Calculated properties

Hg4S3Te (Pm) / vdW-DF3-opt2 / energy of formation -0.13 eV/atom
PrSCl (P4/nmm) / SevenNet-0 (machine-learned potential) / energy of formation -2.15 eV/atom
Hf3Ru2Ni (I4/mmm), I4/mmm order with 67% unlike pairs / DFT-r2SCAN / energy of formation -0.66 eV/atom
Al3Ga2NP4 (R3m) / r2SCAN+D3(BJ) (remark: doubtful: it includes the strain energy of another functional's geometry) / energy of formation -0.62 eV/atom
LiRbSiF6 (P312) / MS2 (remark: doubtful: it includes the strain energy of another functional's geometry) / energy of formation -3.02 eV/atom
Co3FeSc2 (R-3m) / DFT-PBEsol / energy of formation -0.35 eV/atom
Au3Na2CsSb2 (R-3m) / DFT-PBEsol / energy of formation -0.38 eV/atom
Rh3Ta (I4/mmm) / DFT-r2SCAN / energy of formation -0.59 eV/atom
Ta2NiCo6Si2 (P3m1) / vdW-DF-C09 (remark: doubtful: it includes the strain energy of another functional's geometry) / energy of formation -0.27 eV/atom
Al4ZnAs4S (R3m) / WC (remark: doubtful: it includes the strain energy of another functional's geometry) / energy of formation -0.53 eV/atom
Ti2MoS4Se2 (P-3m1) / r2SCAN+rVV10 / energy of formation -1.19 eV/atom
C5H4Br2OS2 (C2/c) / r2SCAN+D3(BJ) / energy of formation -0.21 eV/atom
TiZr2Se3Te3 (P3m1) / HSE06+D3(BJ) (remark: doubtful: it includes the strain energy of another functional's geometry) / energy of formation -1.20 eV/atom
MgHf3C (Pm-3m) / WC / energy of formation -0.35 eV/atom
SnMo2Se6 (Cm) / DFT (LDA) (remark: doubtful: it includes the strain energy of another functional's geometry) / energy of formation -0.42 eV/atom
Ir4W (I4/m) / SevenNet-l3i5 (machine-learned potential) / energy of formation -0.25 eV/atom
Ni3CoPd2Ir2Si4 (Pmm2) / DFT-HSE06 (remark: doubtful: it includes the strain energy of another functional's geometry) / energy of formation -0.60 eV/atom
ZrFr2H6 (P-3m1) / DFT-r2SCAN / energy of formation -0.13 eV/atom
GaIn4Ti5 (P4/mmm) / DFT (LDA) (remark: doubtful: it includes the strain energy of another functional's geometry) / energy of formation -0.29 eV/atom
Fe5Ge2Si (Fmmm) / DFT-PBEsol (remark: not the ground state) / energy of formation -0.20 eV/atom
MgLu2SiO6 (R-3) / r2SCAN+rVV10 / energy of formation -3.49 eV/atom
PtTiZr2Se8 (P2/m) / HSE06+D3(BJ) (remark: doubtful: it includes the strain energy of another functional's geometry) / energy of formation -1.14 eV/atom
FeCs2H4 (I4/mmm) / DFT-PBEsol / energy of formation 0.06 eV/atom
AlRuZr4C2 (P-6m2) / vdW-DF2 (remark: doubtful: it includes the strain energy of another functional's geometry) / energy of formation -0.61 eV/atom
BaAs2H8 (C2/m) / r2SCAN+D3(BJ) / energy of formation 0.00 eV/atom
Ti3N2O (C2/m) / TM (remark: doubtful: it includes the strain energy of another functional's geometry) / energy of formation -2.11 eV/atom
Al2Pd5Mg (I4/mmm) / GAM / energy of formation -0.69 eV/atom
Hf3CrSc3N8 (R-3m) / MACE-MPA-0 (machine-learned potential) / energy of formation -1.62 eV/atom
Ta5Nb4 (Fmmm) / DFT-r2SCAN / energy of formation 0.00 eV/atom
Bi2SeTe2 (R3m) / BEEF-vdW (remark: doubtful: it includes the strain energy of another functional's geometry) / energy of formation -0.28 eV/atom; vs expt.: Bi2SeTe2 (R-3m): formation enthalpy -102 kJ/mol (at 298 K, by electromotive force measurements)
ZrHf4C4 (I4/m) / PET-MAD-S 1.6 (machine-learned potential) / energy of formation -1.04 eV/atom
PbSnBe2Sb4 (I-4) / DFT-HSE06 (remark: doubtful: it includes the strain energy of another functional's geometry) / energy of formation 0.01 eV/atom